Simulation summary

We ran rev-vdW-DF2 on neutral palladium on the gallium site (4-fold site) in ordered SrPd₂Ga₁.₅Al₀.₅ [P4̄m2, no. 115] (pure-element reservoirs, 40-atom supercell) (remark: doubtful: it includes the strain energy of another functional's geometry) and found that its formation energy is 0.45 eV.

When a neutral Te vacancy (next to 4 Ga and 2 In) in In2GaTe2Se [I4mm] (30-atom cell) is calculated with DFT-r2SCAN, the density of states within about 0.4 eV of the Fermi level is 0.305 states/eV per atom.

When a neutral tin vacancy (site 3 of 3) in Sn₄CuAg₃La₂ [P4̄m2, no. 115] (30-atom simulation cell) is calculated with DFT-PBEsol, the density of states within about 0.4 eV of the Fermi level is 0.455 states/eV per atom.

We ran PET-MAD-S 1.6 (machine-learned potential) on the (100) facet of AlCu₂BS₄ [I4̄, no. 82] (5.1-Å-thick slab) (remark: doubtful: the cells may differ in a second way, such as a distortion that only some of them made, so their differences needn't come from the stated change) and found that its surface energy is 0.93 J/m2.

We ran vdW-DF3-opt2 on ZrGeO4 [I41/a] and found that its volume is 10.6 Å³/atom. Experiment gives ZrGeO4 (I41/a) a volume of 10.41 Å³/atom (diffraction).

When tin substituting for aluminum in monoclinic aluminum niobate (substituted fraction x = 1/6) is calculated with r²SCAN+D3(BJ)-ATM, the net spin moment of the cell is 1 μB and the largest spin moment on one atom is 0.340 μB.

We ran DFT-r2SCAN on a neutral palladium vacancy (site 2 of 5) in InPd₁₄Mg [P4/mmm, no. 123] (32-atom simulation cell) and found that its density of states within about 0.4 eV of the Fermi level is 1.051 states/eV per atom.

We ran DFT-PBEsol on AuAg₃La₄ [P4/mmm, no. 123] and found that its volume is 26.2 Å³/atom.

We ran HSE03 on Zr2In9 [P-3m1] and found that its density of states within about 0.4 eV of the Fermi level is 0.393 states/eV per atom.

We ran PET-OMat-S (machine-learned potential) on AlPt₃ [Pm3̄m, no. 221] and found that its shear modulus (Hill average) is 78.26 GPa, its Young's modulus (Hill average) is 209.6 GPa, its elastic constant C11 is 286.2 GPa, its elastic constant C12 is 182.9 GPa, its elastic constant C44 is 103.4 GPa and its Poisson's ratio (Hill average) is 0.339.

We ran AM05 on selenium substituting for nitrogen (site 1 of 3) in WHfBaN₄ [P2₁/m, no. 11] (substituted fraction x = 1/16) and found that its net spin moment of the cell is 0.999 μB and its largest spin moment on one atom is 0.396 μB.

When Zr2CoNiPd2Ge3 [Amm2] is calculated with rSCAN (remark: doubtful: it includes the strain energy of another functional's geometry), the energy of mixing from Zr2CoPd3Ge3 and Zr2CoNi3Ge3 in the Amm2 structure is 13.69 meV/atom.

We ran MS1 on rubidium substituting for potassium (next to 4 K, 3 Mg and 4 Sn) in ordered K₂Mg₀.₅Cd₀.₅Sn [P6̄m2, no. 187] (substituted fraction x = 1/16) (remark: doubtful: it includes the strain energy of another functional's geometry) and found that its substitution energy is 0.12 eV.

When Sc₃SiSe [P2₁/m, no. 11] is calculated with PET-MAD-S 1.6 (machine-learned potential), the bulk modulus is 72 GPa.

We ran DFT-HSE06 on the (100) facet of Ga₂Au₂Y [P4/nmm, no. 129] (4.3-Å-thick slab) (remark: doubtful: the cells may differ in a second way, such as a distortion that only some of them made, so their differences needn't come from the stated change) and found that its work function is 4.07 eV.

When the (001) facet of trirutile zinc tantalate (9.2-Å-thick slab) is calculated with DFT-HSE06, the computed smallest direct gap is 4.653 eV. In the lab, bulk ZnTa2O6 (Pbcn) shows a band gap of 4.36 eV.

We ran PET-OMat-S (machine-learned potential) on Zr₄GeC₂As [P6̄m2, no. 187] (remark: without LO-TO splitting) and found that its highest zone-center phonon frequency is 516 cm-1.

When the (110) facet of Sc₂YLaO₆ [Pmn2₁, no. 31] (9.3-Å-thick slab) is calculated with DFT-PBEsol, the computed smallest direct gap is 3.381 eV.

When the (112̄0) facet of SnZr₄C₂Se [P6̄m2, no. 187] (8.5-Å-thick slab) is calculated with DFT-PBEsol, the computed band gap is 0.00 eV.

We ran DFT-r2SCAN on the (100) surface of MgHgSe2 [Pna21] (3.7 Å film) and found that its surface energy is 0.28 J/m2.

When a neutral He interstitial in Nb2Ni2GeSi [P4mm] (24-atom cell) is calculated with AM05, the density of states within about 0.4 eV of the Fermi level is 0.639 states/eV per atom.

When the (0001) surface of Mg3YSc3 [P63/m] (5.2 Å film) is calculated with HSE03, the computed band gap is 0.00 eV.

We ran HSE12s on neutral calcium on the strontium site in Ga₂CaSr₂Ge₂ [Immm, no. 71] (35-atom simulation cell) and found that its density of states within about 0.4 eV of the Fermi level is 0.254 states/eV per atom.

We ran DFT-PBEsol on MnW₃V₄ [P4/mmm, no. 123] and found that its lowest optical phonon at the zone centre (negative if imaginary) is 62.04 cm⁻¹.

We ran DFT (LDA) on In₄Rh₂IrBa [R3̄m, no. 166] (remark: doubtful: it includes the strain energy of another functional's geometry) and found that its formation energy is -0.31 eV/atom.

When gallium substituting for aluminum in Al₂Au₈Mg [P1̄, no. 2] (substituted fraction x = 1/6) is calculated with DFT-PBEsol, the substitution energy is 0.65 eV.

When the (010) facet of Al₅Rh₆Hf [Cmmm, no. 65] (12.6-Å-thick slab) is calculated with SOGGA, the work function is 4.94 eV.

We ran DFT-PBEsol on Bi₂ZnRb₂Cs₂ [R3̄m, no. 166] and found that its mean electron effective mass is 0.22 m_e.

We ran DFT-r2SCAN on KGeF3 [P21/m] and found that its formation energy is -2.63 eV/atom.

When neutral aluminum on the scandium site in AlScCl₆ [R3, no. 146] (32-atom simulation cell) is calculated with DFT-HSE06, the computed widest gap near the Fermi level is 5.285 eV and the computed gap between filled and empty levels is 5.285 eV.

We ran MACE-MPA-0 (machine-learned potential) on lead substituting for tin in SnWS₂Se₂ [P6̄m2, no. 187] (substituted fraction x = 1/4) (remark: doubtful: it includes the strain energy of another functional's geometry) and found that its substitution energy is 1.09 eV.

When the (100) surface of Mg2ZnO3 [Cmc21] (9.8 Å film) is calculated with DFT (LDA), the computed smallest direct gap is 2.546 eV.